{"formula": "Y5I8", "sg": "C2/m", "xc": "r2SCAN+rVV10", "net magnetization [Bohr magnetons per atom]": 0.0}
{"formula": "orthorhombic ZnHgBa₄As₄", "sg": "I222, no. 23", "xc": "r2SCAN+rVV10", "net magnetization [Bohr magnetons per atom]": 0.0}
{"formula": "hexagonal SrRa₂F₆", "sg": "P-62m, no. 189", "xc": "DFT-HSE06", "volume per atom [Å^3/atom]": 18}
{"formula": "ZnAsP", "sg": "P21", "xc": "DFT-HSE06", "net magnetization [Bohr magnetons per atom]": 0.0}
{"formula": "monoclinic In₄Te₄SeS", "sg": "Pc, no. 7", "xc": "DFT-HSE06", "computed band gap [eV]": 1.8}
{"formula": "SrCdSbH", "sg": "P-3m1", "case": "element: Sr", "xc": "PET-OMAD, harmonic, on a structure that the potential relaxed and DFT didn't", "√⟨u²⟩ per Cartesian direction for Sr at T = 298 K (machine-learned force field) [Å]": 0.162}
{"formula": "tetragonal ThSb₂", "sg": "P4/nmm, no. 129", "xc": "DFT-PBEsol", "resistivity of a square wire of width 8 nm at 300 K [μΩ-cm]": 37.2}
{"formula": "tetragonal Pb₃InAu₂", "sg": "P-4m2, no. 115", "xc": "linear response in r2SCAN", "electron-phonon mass enhancement parameter λ at the r2SCAN level": 0.87}
{"formula": "orthorhombic Li₂Si₇O₁₅", "sg": "Aem2, no. 39", "xc": "r2SCAN+rVV10", "net magnetization [Bohr magnetons per atom]": 0.0}
{"formula": "orthorhombic SnZnAg₂O₄", "sg": "Pna2₁, no. 33", "xc": "r2SCAN+rVV10", "calculated density [g/cm3]": 6.66, "energy relative to the most stable decomposition products [meV atom⁻¹]": 168, "cohesive energy of the solid [eV per atom]": 3.90}
{"formula": "orthorhombic InSe", "sg": "Pnnm, no. 58", "xc": "r2SCAN+rVV10", "volume per atom [Å^3/atom]": 26}
{"formula": "rhombohedral Pb₂ScLu₃Te₂", "sg": "R-3m, no. 166", "xc": "DFT-r2SCAN", "volume per atom [Å^3/atom]": 28}
{"formula": "orthorhombic WNbK₃O₇", "sg": "Cmc2₁, no. 36", "xc": "DFT-r2SCAN", "formation energy from the elements [eV per atom]": -2.5}
{"formula": "tetragonal MgCsAs", "sg": "P4/nmm, no. 129", "xc": "r2SCAN+rVV10", "calculated density [g/cm3]": 4.25, "energy relative to the most stable decomposition products [meV atom⁻¹]": -153, "cohesive energy of the solid [eV per atom]": 2.74}
{"formula": "tetragonal TiSrN₂", "sg": "P4/nmm, no. 129", "lab value": "band gap = 1.63 eV (polycrystal, optical absorption edge)", "xc": "DFT-HSE06", "computed min. direct gap [eV]": 1.99, "calculated density [g/cm3]": 4.72, "energy relative to the most stable decomposition products [meV atom⁻¹]": -147}
{"formula": "ZnInGaSe4", "sg": "I-4", "xc": "HSE06 with spin-orbit coupling", "fraction of the CBM spin texture along a single axis (HSE06) [%]": 50, "overall single-axis fraction of the CBM spin texture (HSE06) [%]": 50, "HSE06 VBM valley splitting [meV]": 0.000, "direct–fundamental bandgap difference ΔEg in HSE06 with SOC [eV]": 0.00}